compound	symmetry	system	method	remark	result	measured
Mg2SSe	P3m1, no. 156	-	GGA-PBE	-	cell volume per atom 25 Å^3/atom	-
ilmenite-type MgGeO3	R-3, no. 148	-	PET-MAD-S 1.6 (machine-learned potential)	-	elastic stiffness c44 89.36 GPa; νH 0.255; vL (polycrystal) 8.068 km s⁻¹; vt (polycrystal) 4.625 km s⁻¹; θD from the mean sound velocity 717.0 K	longitudinal speed of sound = 7.97 km/s (ilmenite structure, polycrystal), transverse speed of sound = 4.21 km/s (ilmenite structure, polycrystal)
ScNbSn4	F222	-	GGA-PBEsol	-	D_calc 7.968 g cm⁻³; mean NN distance 2.909 Å; a 5.541 Å; lattice parameter b 9.425 Å; lattice constant c 9.781 Å; average Sn-site bond length (14 nearest neighbors) 3.242 Å	-
Ti4ZrN5	Immm, no. 71	-	r2SCAN+rVV10	-	density of states within about 0.2 eV of the Fermi energy 0.387 states/eV per atom	-
GeSSe	-	sheet, -1% biaxial strain in its plane	GGA-PBEsol	-	calculated bandgap energy 0.0 eV	-
PtHfS2Se2	Pm, no. 6	-	r2SCAN+rVV10	-	cell volume per atom 22 Å^3/atom	-
hexagonal close-packed Tc	-	uniaxially strained by +1.2% along [1-100]	r²SCAN	-	density of states within about 0.2 eV of the Fermi energy 0.958 states/eV per atom; average Fermi velocity 5.140 10⁵ m/s; strain energy 1.938 meV atom⁻¹; uniaxial stress (+ tensile, − compressive) 4.047 GPa	-
CsAlF4	I-4m2	-	SevenNet-l3i5 (machine-learned potential)	-	bulk modulus B 13 GPa	-
willemite-II Si3N4	-	-	r²SCAN	-	average electronic part of the relative permittivity 4.386	Si3N4 (amorphous): electronic permittivity = 3.8
InPS2Te2	C2, no. 5	-1% (001) biaxial strain	DFT-LDA	doubtful: the gap is so narrow that the bands may be crossed or inverted	calculated bandgap energy 0.1 eV	-
3R-WS2	-	-2.25% (0001) biaxial strain, out-of-plane dimension fixed	r2SCAN+D3(BJ)	-	calculated direct gap Eg,dir 2.329 eV	unstrained WS2 (3R, R3m): smallest direct gap = 2.06 eV (77 K, A exciton transition energy, exciton binding not added)
Mo2Se3Te	P3m1, no. 156	-	PBEsol0	-	calculated bandgap energy 1.7 eV	Mo2Se3Te (alloy, P63/mmc): optical gap = 1.42 eV (1 layer, photoluminescence peak)
Zn2HgPAs	P4mm, no. 99	-	PET-OMat-S (machine-learned potential)	-	E_form 0.1 eV atom⁻¹	-
TiSi	Cmmm	+1.5% biaxial strain in the (001) plane	GGA-PBE	-	density of states within about 0.2 eV of the Fermi energy 0.594 states/eV per atom; strain energy 3.796 meV atom⁻¹; mean in-plane stress σ∥ (positive = tensile) 2.895 GPa	-
Sn5O6	P21/c	+1.2% uniaxial strain along [001]	rev-vdW-DF2	-	electron band mass 0.67 m₀	-
γ-MoC	-	at 9 GPa	RPBE	-	density of states within about 0.2 eV of the Fermi energy 0.214 states/eV per atom; average Fermi velocity 5.601 10⁵ m/s	-